First-principles data

| compound | space group | system | functional | remark | calculated band gap Eg [eV] | measured |
|---|---|---|---|---|---|---|
| HfO8SiTi2 | Imm2, orthorhombic | (100) slab, 9.6 Å film | HSE | - | 2.83 | - |
| molybdenum triselenide | Cmcm, orthorhombic | - | HSE | - | 0.00 | - |
| FrLuS2 | P63/mmc, hexagonal | (11-20) slab, 7.9 Å film | HSE | - | 3.14 | - |
| Cu2GaTi3 | P4/mmm, tetragonal | (110) slab, 7.9 Å film | mBEEF | - | 0.00 | - |
| Pt4PdZn5 | P4/mmm | (110) surface, 6.0 Å film | GGA-PBEsol | - | 0.00 | - |
| AlGa2Hf2 | Fdd2, orthorhombic | (100) slab, 4.7 Å film | HSE03 | - | 0.00 | - |
| In2Ir2La | I4/mmm, tetragonal | (100) slab, 8.6 Å film | HSEsol+SOC | - | 0.00 | - |
| Cr3W | Fm-3m, cubic | (110) slab, 8.2 Å film | HSE | - | 0.00 | - |
| CrMoV2 | P4/mmm, tetragonal | (110) slab, 6.3 Å film | r²SCAN | - | 0.00 | - |
| Al2Mg3O8Si | Cm, monoclinic | - | r²SCAN | - | 4.34 | - |
| Ge2IrTi2 | C2/m, monoclinic | (100) slab, 8.7 Å film | HSE | - | 0.00 | - |
| AlCuRhSc | F-43m, cubic | (110) slab, 8.7 Å film | HISS | - | 0.00 | - |
| O3SbSr | C2/m, monoclinic | - | mTASK | - | 1.59 | - |
| Se5Sn | C2/m, monoclinic | two-dimensional (2D) nanosheet, 2 layers | HSE12s | - | 1.00 | - |
| As2HfLa | R-3m, rhombohedral | - | sX-LDA | - | 0.00 | - |
| AuCa2Pd | Fm-3m, cubic | (110) slab, 12.5 Å film | r²SCAN+SOC | - | 0.00 | - |
| GaLa6Sb2 | P-62m, hexagonal | (10-10) slab, 22.1 Å film | HSE | - | 0.00 | - |
| Br6Cs2Mn | - | thin (111)-oriented layer, about 12 Å thick (on the ordered crystal's own axes), with Tl for the outermost Cs | HSE | - | 1.37 | - |
| Ca3Mg4Y2 | P-3m1, trigonal | (10-11) slab, 12.9 Å film | GGA-PBEsol | - | 0.00 | - |
| NiSn2 | Pnma, orthorhombic | (010) slab, 8.0 Å film | GGA-PBEsol | - | 0.00 | - |
| BeGeN2 | Pna21, orthorhombic | (010) slab, 11.8 Å film | r²SCAN+rVV10 | - | 2.95 | bulk BeGeN2 (Pmc21): band gap 4.9 eV (powder, diffuse reflectance) |
| D019 Ni3Sn | - | (10-10) slab, 13.6 Å film | HSE | - | 0.00 | bulk Ni3Sn (P63/mmc): band gap 0 eV (metallic, no gap) |
| Co5Mn3Ni2 | P4/mmm, tetragonal | - | BEEF-vdW | not the ground state | 0.00 | - |
| LaSeO3F | P21/m | (010) surface, 7.4 Å film | HSE12s | doubtful: the cells may differ in a second way, such as a distortion that only some of them made, so their differences needn't come from the stated change | 6.02 | - |
| VFe5S8 | Pm | - | r²SCAN | - | 0.00 | - |
| CaCl2I2Rb2 | I4/mmm, tetragonal | (100) slab, 10.6 Å film | HSEsol | - | 4.75 | - |
| AgHg2InS4 | Cm, monoclinic | (010) slab, 6.2 Å film | MS-PBEl | - | 1.58 | - |
| BaInRh2 | R-3m, rhombohedral | (10-10) slab, 8.0 Å film | HSE | - | 0.00 | - |
| AlO6PbSnTi | Pm, monoclinic | - | HSE | - | 0.00 | - |
| MoNbW3 | Fmm2, orthorhombic | (010) slab, 6.7 Å film | HSE | - | 0.00 | - |
| InPd2SnSr | - | thin (100)-oriented layer, about 9 Å thick (on the ordered crystal's own axes) | HSE | - | 0.00 | - |
| F5GaPb | C2/c, monoclinic | - | HSE | - | 5.72 | - |